compound & symmetry & system & method & remark & result & experimental value \\
\hline
(11-20) hexagonal PtAu surface & P-6m2, hexagonal & 7.0 Å thick & PBEsol & - & computed electronic band gap 0.00 eV & bulk Au0.5Pt0.5 (alloy): band gap 0 eV (metallic, no gap) \\
hcp Gd & P63/mmc & (0001) surface, 5.8 Å film & r2SCAN & doubtful & average DOS within approximately ±0.2 eV of the Fermi level 1.393 states/eV per atom; spin polarization ratio near the Fermi energy 51.86 % & - \\
SnReS4 & P-6m2 & - & PBE & doubtful: the average over energy may be far from the value at the Fermi level itself, and can even change the other way & average DOS within approximately ±0.4 eV of the Fermi level 0.341 states/eV per atom & - \\
Mo4SSe7 & Cm & sheet, 2 layers & rev-vdW-DF2 & doubtful & E_vac − E_CBM 4.07 eV & - \\
(001) face-centered cubic Ir surface & - & 17.3 Å thick & PBEsol & - & specific surface energy 3.39 J/m^2 & - \\
HfZrN2 & P-6m2 & (11-20) surface, 7.9 Å film & PBE & doubtful: it includes the strain energy of another functional's geometry & specific surface energy 2.56 J/m^2 & - \\
trigonal MgZnO2 & P3m1, trigonal & lithium on the magnesium site (LiMg) (site 1 of 3), on 1 of 9 sublattice sites & PBEsol+U & - & computed largest eigenvalue gap in the neighborhood of the Fermi level 1.919 eV; computed electronic gap between occupied and empty levels 0.000 eV & MgZnO2 (alloy, P63mc): band gap 4.5 eV (film) \\
MnSiSb2 & P3m1 & - & vdW-DF2 & - & computed electronic band gap 0.00 eV & - \\
MgSn & - & (100)-oriented film, approximately 11 Å thick, indexed in the ordered unit cell, with Ag on the outermost Mg sites & LDA & doubtful & average DOS within approximately ±0.2 eV of the Fermi level 0.366 states/eV per atom & - \\
tetragonal Nb3MoCN2 & I4mm, tetragonal & neutral niobium vacancy (VNb) (5-fold site), vs. pure elements, 35 atoms/cell & LDA & doubtful: it includes the strain energy of another functional's geometry & defect formation energy 3.32 eV & - \\
rhombohedral GaBAs2 & R3m, rhombohedral & - & PBEsol & - & volume per atom 18.2 Å³ per atom & - \\
rhombohedral Li4Ag2InBi & R3m, rhombohedral & neutral bismuth-on-lithium antisite (BiLi) (site 4 of 4), cell size N_atoms = 32 & PBEsol & - & average outward displacement of the defect's nearest neighbors 0.080 Å; maximum host-atom displacement 0.333 Å & - \\
WMoS2Te2 & - & 2D sheet, at an in-plane biaxial strain of +2.4% & optB86b-vdW & - & ionisation energy 5.32 eV & - \\
(010) monoclinic NaHS surface & P2_1/m, monoclinic & 9.0 Å thick & PBEsol & - & ionisation energy 5.44 eV & - \\
Mo & Im-3m & (001) surface, 9.5 Å film & PBE & - & specific surface energy 3.20 J/m^2 & Mo (bcc, Im-3m): mean surface energy 2.2 J/m² \\
MnFeSSe & Pmm2 & sheet, 1 layer & rVV10 & doubtful & vacuum work function 4.49 eV & - \\